Computed values

[GGA-PBEsol] delafossite AgInO2 [R-3m], +2.4% uniaxial strain along [1-100] (remark: without LO-TO splitting): top optical phonon = 596 cm-1; vs experiment: unstrained AgInO2 (3-layer polytype, R-3m): highest zone-centre phonon = 614 cm⁻¹ (powder, Raman)
[GGA-PBEsol] CsKMg₂As₂ [P4mm, tetragonal] (remark: without LO-TO splitting): top optical phonon = 292 cm-1
[r²SCAN] Cu2CdGeS2Se2 [Fmm2] (remark: without LO-TO splitting): top optical phonon = 340 cm-1
[rVV10] CH₄ [I4̄3m, cubic], at 1.5 GPa (remark: without LO-TO splitting): top optical phonon = 3087 cm-1
[GGA-PBEsol] ScAgCuMg [F-43m] (remark: without LO-TO splitting): top optical phonon = 258 cm-1
[r²SCAN] Mg₂Hg₄Se₅S [Cm, monoclinic], biaxially strained by +0.75% in the (100) plane (remark: without LO-TO splitting): top optical phonon = 335 cm-1
[r2SCAN+D3(BJ)] 3R-NbS₂ [R3m, rhombohedral], biaxially strained by -0.5% in the (0001) plane (remark: without LO-TO splitting): top optical phonon = 393 cm-1; vs experiment: unstrained NbS2 (3-layer polytype, R3m): highest zone-centre phonon = 450 cm⁻¹ (Raman spectroscopy)
[r²SCAN] Co₄N [Pm3̄m, cubic], -1% axial strain in the [111] direction (remark: without LO-TO splitting): top optical phonon = 666 cm-1
[DFT-LDA] V₃Cr [Fm3̄m, cubic] (remark: without LO-TO splitting): top optical phonon = 303 cm-1
[r2SCAN+D3(BJ)] Ti₂Mo₂S₅Te₃ [P3m1, trigonal], +2.25% axial strain in the [11̄00] direction (remark: without LO-TO splitting): top optical phonon = 430 cm-1
[DFT-LDA] B2 PdCu, at 4 GPa (remark: without LO-TO splitting): top optical phonon = 239 cm-1
[rev-vdW-DF2] CTe₂ [Pa3̄, cubic] (remark: doubtful: the differences between the cells may be largely numerical noise or rounding; without LO-TO splitting): top optical phonon = 1160 cm-1
[SevenNet-0 (machine-learned potential)] Hf₅Pd₃ [P4/mmm, tetragonal] (remark: without LO-TO splitting): top optical phonon = 141 cm-1
[PET-MAD-S 1.6 (machine-learned potential)] Ba₃SrGa₄Si₄ [P6̄m2, hexagonal], -2.25% axial strain in the [0001] direction (remark: without LO-TO splitting): top optical phonon = 350 cm-1
[r²SCAN] Zr₅Co₄Cu [P4/mmm, tetragonal] (remark: without LO-TO splitting): top optical phonon = 233 cm-1
[GGA-PBEsol] YGaTe₂ [Amm2, orthorhombic] (remark: without LO-TO splitting): top optical phonon = 202 cm-1